Computed values

Calculations on CsKAgSbCl6 (space group F-43m) with DFT (PBE) yield a mass density of 3.272 g/cm^3, a mean nearest-neighbour distance of 2.898 angstrom, a lattice parameter a of 10.76 angstrom, a mean bond length at the Cs site for 12-fold coordination of 3.806 angstrom and a mean bond length at the K site for 12-fold coordination of 3.806 angstrom.
Calculations on HfZrTiSiO8 (space group P2) with SevenNet-0 (machine-learned potential) (remark: doubtful: the cell and its end members may not have kept one structure) yield a mixing enthalpy with respect to P2 HfZrTi2O8 and P2 HfZrSi2O8 of 8.597 meV atom⁻¹.
With rev-vdW-DF2, we obtain for AsP (space group R3m) a volume per atom of 19.3 A^3/atom.
Calculations on a Ga-for-Al substitution (Ga_Al) (site 4 of 6) in Al8As7Bi (space group Pmm2) (1 in 16) with PBE+D3(BJ) (remark: doubtful: it includes the strain energy of another functional's geometry) yield a substitution energy of 0.25 eV.
Calculations on the (001) surface of HfP (space group Fm-3m) (13.1 Å film) with DFT (PBE) yield a surface energy σ of 0.75 J/m^2.
Calculations on NaCrSe2 (space group R-3m) with r2SCAN meta-GGA yield a lattice parameter a of 3.758 angstrom, a lattice parameter c of 20.25 angstrom, a mass density of 4.684 g/cm^3, a mean nearest-neighbour distance of 2.663 angstrom and a shortest interatomic distance of 2.566 angstrom. Measurements on it find a = 3.71, c = 20.29 Å (NaHF2 type, hexagonal axes).
Calculations on the (100) surface of Ga2PSb (space group Pmn21) (4.1 Å film) with MACE-MPA-0+D3(BJ) (machine-learned potential) yield a surface energy σ of 0.62 J/m^2.
Calculations on the (0 1 0) facet of CuGaSSe (space group Cc) (7.7 Å film) with DFT (PBEsol) yield a calculated smallest direct gap of 1.236 eV. Measurements on bulk CuGaSSe (I-42d) find a band gap of 2.08 eV (experimental value quoted from Samanta).
With DFT (PBEsol), we obtain for the (1 1 0) facet of tantalum (space group Im-3m) (18.5 Å film) a surface energy σ of 2.62 J/m^2. In the lab, Ta (Im-3m) shows a mean surface energy of 2.5 J/m² (at the melting point).
With r2SCAN meta-GGA, we obtain for Ga4PN3 (space group P-43m) a calculated energy gap between occupied and unoccupied states of 0.083 eV.
Calculations on the (10-10) surface of MnNiS2 (space group R-3m) (4.8 Å film) with DFT-LDA yield a net magnetization of 0.35 μ_B/atom.
With DFT (PBE), we obtain for TaMo2WCN3 (space group P3m1) an electronic DOS in a window of about ±0.4 eV centered on the Fermi energy of 0.326 states/eV per atom and a mixing enthalpy with respect to P3m1 TaMo3CN3 and P3m1 TaW3CN3 of -10.76 meV atom⁻¹.
Calculations on MgZn2CdO4 (space group Pm) with SevenNet-l3i5 (machine-learned potential) yield a G_H of 31.99 GPa, a polycrystalline Young's modulus (Hill) of 87.75 GPa, a frequency of the highest optical mode at Γ in the computed cell of 547.4 cm⁻¹, a mixing enthalpy with respect to Amm2 MgZn3O4 and Amm2 MgCd3O4 of 25.42 meV atom⁻¹, a Voigt-Reuss-Hill Poisson ratio ν_VRH of 0.371 and a longitudinal acoustic velocity (polycrystalline average) of 5.533 km/s.
With DFT (PBEsol), we obtain for CdMgAl4O8 (space group F-43m) a m_e* of 0.34 m_0.
With SevenNet-0 (machine-learned potential), we obtain for HfTa2Nb3N6 (space group Cm) a ΔE_f of -1.16 eV per atom.
With r2SCAN meta-GGA, we obtain for the (1 1 0) facet of MoCrAl (space group I4mm) (6.6 Å film) (remark: doubtful: it includes the strain energy of another functional's geometry) a surface energy σ of 2.35 J/m^2.
Calculations on AuCuIn8 (space group C222) with DFT (PBE) yield a ΔE_f of -0.06 eV per atom.
Calculations on a 2D slab of MoSeTe (space group P-3m1) (2 layers) with DFT-LDA yield an electron affinity χ of 3.83 eV.
With DFT (PBEsol), we obtain for RuCo2PtAl4 (space group Cmmm) (under -1.5% of biaxial strain in the (001) plane ({100} on the underlying tetragonal axes)) a lattice parameter a of 5.695 angstrom, a unit-cell edge length b of 11.34 angstrom and a lattice parameter c of 3.046 angstrom.
With DFT (PBE), we obtain for a C-for-P substitution (C_P) in Pt5ZnP (space group P4/mmm) (1 in 4) a lattice parameter c of 6.993 angstrom, an average of the 8 shortest interatomic distances from the doping site of 2.453 angstrom and a per-atom volume change ΔV/V_0 of -0.401 %.
With HSE06 hybrid DFT, we obtain for an As-for-Se substitution (As_Se) in wurtzite zinc selenide (5.56% As) (remark: doubtful) a total spin magnetic moment of the cell of 1 Bohr magnetons.
Calculations on the neutral N vacancy (V_N) (site 1 of 2) in Ta6CN2 (space group P312) (27-atom cell) with r2SCAN meta-GGA yield a mean outward relaxation of the nearest neighbours around the defect of 0.009 angstrom and a maximum change in position of a host atom of 0.029 angstrom.
Calculations on Sc2AlIn3N6 (space group C2/m) with DFT-LDA yield a shortest interatomic distance of 2.084 angstrom.
With rev-vdW-DF2, we obtain for the neutral Te vacancy (V_Te) (site 1 of 4) in SnGe4SeTe4 (space group Cm) (30-atom cell) a mean outward relaxation of the nearest neighbours around the defect of -0.188 angstrom and a maximum change in position of a host atom of 0.463 angstrom.